Simulation summary

PET-MAD-S 1.6 (machine-learned potential) gives CdZnSeTe (space group No. 25) (ε<sub>biax</sub> = -2% in the (001) plane) an average volume per atom of 28.1 Å3/atom.
r2SCAN+D3(BJ) predicts that LiCuS (space group No. 216) (pressurized to 8 GPa) has an average volume per atom of 12.6 Å3/atom.
DFT-LDA predicts that Na3PS4 (space group P-421c) (at 1.5 GPa) has an average volume per atom of 18.8 Å3/atom. Measurements on Na3PS4 (P-421c) at ambient pressure find a volume of 21.44 Å³/atom (300 K, diffraction).
PET-OMAD-S (machine-learned potential) predicts that TiSe (space group No. 194) has an average volume per atom of 16.5 Å3/atom. As measured, TiSe (P63/mmc) has a volume of 17.06 Å³/atom (diffraction).
r²SCAN predicts that ordered Si<sub>0.5</sub>Sn<sub>0.5</sub> (space group No. 166) has an average volume per atom of 27.1 Å3/atom.
Tersoff (force field) predicts that ordered Si<sub>0.5</sub>Ge<sub>0.5</sub> (space group No. 51) (uniaxially strained by +2.4% along [001]) has an average volume per atom of 21.5 Å3/atom.
GGA-PBE gives PtGa4 (space group Fmmm) an average volume per atom of 19.4 Å3/atom.
SevenNet-l3i5 (machine-learned potential) gives Ag<sub>2</sub>Cu<sub>2</sub>OS (space group No. 35) (uniaxially strained by -3% along [100]) (remark: doubtful: it relaxed to a cell whose proportions differ from the given one's by over 8%) an average volume per atom of 18.3 Å3/atom.
PET-OMat-S+D3(BJ) (machine-learned potential) gives Hf<sub>3</sub>Si<sub>3</sub>N<sub>8</sub> (space group No. 166) an average volume per atom of 10.7 Å3/atom.
DFT-LDA predicts that HgZnS2 (space group P3m1) (-1.6% biaxial strain in the (0001) plane) has an average volume per atom of 21.2 Å3/atom.
SevenNet-0 (machine-learned potential) gives MgO (ε<sub>biax</sub> = +0.8% in the (001) plane) an average volume per atom of 9.7 Å3/atom. Measurements on unstrained MgO (Fm-3m) find a volume of 9.34 Å³/atom (diffraction).
GGA-PBE predicts that Sr2ZrSnO6 (space group I4/m) has an average volume per atom of 14.2 Å3/atom.
MACE-MPA-0 (machine-learned potential) predicts that TaVCN (space group No. 25) (uniaxially strained by -1.5% along [100]) has an average volume per atom of 10.1 Å3/atom.
PET-OMat-S (machine-learned potential) predicts that YLu<sub>2</sub>ScO<sub>6</sub> (space group No. 146) (ε<sub>biax</sub> = +0.5% in the (11-20) plane) has an average volume per atom of 14.3 Å3/atom.
GGA-PBE predicts that YAl<sub>5</sub>N<sub>6</sub> (space group No. 155) has an average volume per atom of 11.2 Å3/atom.
r²SCAN predicts that VNbC<sub>2</sub> (space group No. 227) has an average volume per atom of 10.1 Å3/atom.
GGA-PBEsol predicts that EuSe (space group No. 225) has an average volume per atom of 26.5 Å3/atom. When it is measured, the volume is 29.66 Å³/atom (diffraction).
MACE-MPA-0 (machine-learned potential) predicts that VMnNiSn (space group F-43m) (at 16 GPa) has an average volume per atom of 12.7 Å3/atom.
GGA-PBE gives Rh2O3(II)-type Ga<sub>2</sub>O<sub>3</sub> an average volume per atom of 9.8 Å3/atom. In experiments on Ga2O3 (C2/m), the volume is 10.44 Å³/atom (273 K, diffraction).
GGA-PBEsol predicts that CdBiO2Cl (space group Cmcm) has an average volume per atom of 17.8 Å3/atom. As measured, CdBiO2Cl (P21/m) has a volume of 18.65 Å³/atom (293 K, diffraction).
DFT-LDA predicts that delta2-MoN has an average volume per atom of 9.8 Å3/atom. Measurements on MoN (P63mc) find a volume of 10.01 Å³/atom (diffraction).
SevenNet-0 (machine-learned potential) gives TaWCo<sub>6</sub> (space group No. 123) an average volume per atom of 11.9 Å3/atom.
GGA-PBEsol predicts that Al<sub>4</sub>NbRu<sub>5</sub> (space group No. 83) has an average volume per atom of 13.7 Å3/atom.
GFN1-xTB (tight binding) predicts that W<sub>3</sub>MoS<sub>5</sub>Se<sub>3</sub> (space group No. 8) has an average volume per atom of 17.8 Å3/atom.